Calculated properties

formula, symmetry, system, method, remark, result, observed
CsKPb2I6, P4/mmm, -, PBEsol, -, lowest zone-centre optic mode frequency (negative when imaginary) -47.82 cm^-1, -
ScCo₃C, No. 221, -, MACE-MPA-0 (machine-learned potential), -, "polycrystalline longitudinal sound velocity 6.219 km/s; speed of sound (shear waves, polycrystal) 3.270 km/s; Debye temperature derived from elastic moduli 491.1 K", -
Ga₂Al₂GeO₈, No. 12, -1.2% uniaxial deformation along [001], MACE-MPA-0+D3(BJ) (machine-learned potential), -, strain-induced change in total energy 1.080 meV/atom; uniaxial stress (tension positive) -2.691 GPa, -
K₂AuSbCl₆, No. 225, -, PBEsol, -, calculated bandgap energy 0.00 eV, -
PdSi, Cmmm, on the lattice of TiSi, LDA, -, average DOS within approximately ±0.2 eV of the Fermi level 0.470 states/eV per atom, -
AgCu₂NiF₇, No. 2, -, PBE+U, -, a-axis lattice constant 7.044 Å; cell length b 7.295 Å; lattice parameter c 7.306 Å, -
Sr₂ZrTiO₆, No. 38, space group Cm before optimization, PBE, -, theoretical density 4.993 g/cm3; mean NN distance 2.071 Å; a-axis lattice constant 8.008 Å; cell length b 5.796 Å; lattice parameter c 5.881 Å; shortest Ti–X distance (X any atom) 1.845 Å, -
CdHgSTe, No. 156, under biaxial strain of -2% in the (0001) plane, HSE06, -, calculated bandgap energy 0.00 eV, -
Fe5Co2PtNi2, P4mm, -, LDA, doubtful: it includes the strain energy of another functional's geometry, E_f 0.06 eV/atom, -
C11b tungsten silicide, -, under biaxial strain of -2.4% in the (001) plane, LAK, -, volume per atom 13.0 Å^3/atom, unstrained WSi2 (I4/mmm): volume 13.48 Å³/atom (diffraction)
Fe₆Co₅Ni, No. 65, -, r2SCAN, -, first-shell Co bond distance (max.) 2.467 Å, -
SnGe, No. 164, -, PBEsol, -, average DOS within approximately ±0.2 eV of the Fermi level 0.239 states/eV per atom; average electron speed at the Fermi level 4.443 10⁵ m/s; Hill shear modulus 21.10 GPa; Hill Young's modulus EH 55.38 GPa; C11 71.89 GPa; C12 37.39 GPa, -